Calculations on a substitutional potassium impurity at the titanium site in γ-titanium monoaluminide [P4/mmm, #123] (1 in 16) with r2SCAN yield a substitutional energy of 4.62 eV.
Calculations on a (11-20) slab of Ga2BP3 [No. 156] (5.4 Å thick layer) with HSE06 yield a computed E_g (direct) of 0.708 eV.
Calculations on a (100) slab of lithium silver chloride LiAg3Cl4 [No. 121] (5.8 Å thick layer) with WC yield an ionization potential (IP) of 7.19 eV.
Calculations on Ni_{Fe} in Fe2AlB2 MAB phase (1 of 10 replaced) with TM (remark: doubtful: it includes the strain energy of another functional's geometry) yield a substitutional energy of 0.49 eV.
Calculations on Fe13Co3 intermetallic [No. 123] with r2SCAN yield a magnetic moment per atom of 2.50 μB/atom.
Calculations on vacancy-ordered double perovskite rubidium hexachlorostannate with r2SCAN yield a static dielectric constant ε_0 of 6.4.
With r²SCAN+SOC, we obtain for Zr_{Pd}^{0} (site 1 of 5) in ordered Zr0.25Ti0.75Pd3 [No. 123] (32-site supercell, all Δμ = 0 relative to the elemental phases) (remark: doubtful: it includes the strain energy of another functional's geometry) a formation energy E_f of 2.10 eV.
Calculations on a (001) slab of lanthanum cobalt carbide LaCoC [No. 14] (11.1 Å thick layer) with PBEsol yield a surface energy per unit area of 1.50 J/m².
With evGW0@r²SCAN, we obtain for HgO [P3221] a computed largest spacing between adjacent energy levels near the Fermi level of 2.667 eV and a computed ε(lowest unoccupied) − ε(highest occupied) of 2.667 eV. In experiments on HgO (Pnma), the band gap is 1.9 eV (powder).
With MS1, we obtain for S_{P} (site 1 of 2) in strontium phosphide SrP [No. 189] (1 of 18 replaced) a computed largest spacing between adjacent energy levels near the Fermi level of 0.686 eV and a computed ε(lowest unoccupied) − ε(highest occupied) of 0.000 eV.
With optB88-vdW, we obtain for Tl2ReCl2Br4 [C2/m] (remark: not the ground state; doubtful) a directional harmonic mean hole mass ⟨1/m_h*⟩⁻¹ of 2.126 m₀.
Calculations on a (100) slab of aluminum hafnium niobium oxide AlHfNbO6 [No. 102] (7.0 Å thick layer) with HSE06 yield a mean distance to the closest neighbouring atom of 1.876 Å, a film thickness measured between the outermost atomic centers of 6.798 Å and a shortest interatomic distance of 1.784 Å.